Calculations on Cl2F2Os (Cmmm, orthorhombic) with r2SCAN+rVV10 yield a shear modulus of 17.8 GPa, a Young's modulus of 43.9 GPa, a Poisson ratio of 0.24, a density of 5.70 g/cm³, a hydrostatic bulk modulus of 21.4 GPa and a universal anisotropy index of 3.2.

Calculations on CuGe6Yb2 (C2/m, monoclinic) with r²SCAN yield a shear modulus of 54.4 GPa, a Young's modulus of 132 GPa, a Poisson ratio of 0.21, a density of 8.07 g/cm³, a hydrostatic bulk modulus of 75.6 GPa and a universal anisotropy index of 0.16.

With r²SCAN, we obtain for AgCoPSr (P4/nmm, tetragonal) a shear modulus of 27.3 GPa, a Young's modulus of 71.9 GPa, a Poisson ratio of 0.31, a density of 5.88 g/cm³, a hydrostatic bulk modulus of 62.8 GPa and a universal anisotropy index of 3.3.

When FePt (L1_0 tetragonal, P4/mmm) is measured, the bulk modulus is 231 GPa (300 K, high-pressure synchrotron powder XRD). When FePt (P4/mmm) is measured, the shear modulus is 90.5 GPa (293 K, electromagnetic acoustic resonance), the Young's modulus is 237.2 GPa (293 K, electromagnetic acoustic resonance) and the Poisson's ratio is 0.31 (293 K, electromagnetic acoustic resonance). When FePt (tetraferroplatinum, tetragonal, P4/mmm) is measured, the density is 15.16 g/cm³. With r²SCAN, we obtain for FePt (Pmma) a shear modulus of 72.2 GPa, a Young's modulus of 195 GPa, a Poisson ratio of 0.35, a density of 14.9 g/cm³, a hydrostatic bulk modulus of 212 GPa and a universal anisotropy index of 0.92.

Calculations on MgMnTeO6 (P-31c) with r2SCAN+U yield a shear modulus of 78.2 GPa, a Young's modulus of 197 GPa, a Poisson ratio of 0.26, a density of 5.19 g/cm³, a hydrostatic bulk modulus of 126 GPa and a universal anisotropy index of 0.65.

With r2SCAN+rVV10, we obtain for As2BaIn2 (P2/m, monoclinic) a shear modulus of 29.6 GPa, a Young's modulus of 73.3 GPa, a Poisson ratio of 0.24, a density of 5.81 g/cm³, a hydrostatic bulk modulus of 46.2 GPa and a universal anisotropy index of 0.78.

Calculations on EuMgPd (Pnma, orthorhombic) with r²SCAN yield a shear modulus of 22.7 GPa, a Young's modulus of 59.5 GPa, a Poisson ratio of 0.31, a density of 6.68 g/cm³, a hydrostatic bulk modulus of 52.9 GPa and a universal anisotropy index of 0.40.

With r²SCAN, we obtain for BaGeMg2Pt (I4mm, tetragonal) a shear modulus of 25.6 GPa, a Young's modulus of 66.9 GPa, a Poisson ratio of 0.31, a density of 6.35 g/cm³, a hydrostatic bulk modulus of 57.6 GPa and a universal anisotropy index of 0.35.

With r²SCAN, we obtain for Cu3Mg2Rh (R-3m, rhombohedral) a shear modulus of 48.2 GPa, a Young's modulus of 127 GPa, a Poisson ratio of 0.32, a density of 6.56 g/cm³, a hydrostatic bulk modulus of 120 GPa and a universal anisotropy index of 0.29.

With r²SCAN, we obtain for rhombohedral perovskite CuLaO3 a shear modulus of 67.9 GPa, a Young's modulus of 180 GPa, a Poisson ratio of 0.33, a density of 7.24 g/cm³, a hydrostatic bulk modulus of 176 GPa and a universal anisotropy index of 0.49.

Experiment gives AgF2 (Pbca) a density of 5.942 g/cm³ (orthorhombic). With r²SCAN, we obtain for α-silver(II) fluoride (Pbca, orthorhombic) a shear modulus of 20.6 GPa, a Young's modulus of 55.1 GPa, a Poisson ratio of 0.34, a density of 5.79 g/cm³, a hydrostatic bulk modulus of 54.7 GPa and a universal anisotropy index of 1.9.

With r²SCAN, we obtain for Ba4O6Rh (R-3c, rhombohedral) a shear modulus of 39.6 GPa, a Young's modulus of 103 GPa, a Poisson ratio of 0.30, a density of 6.51 g/cm³, a hydrostatic bulk modulus of 85.3 GPa and a universal anisotropy index of 0.14.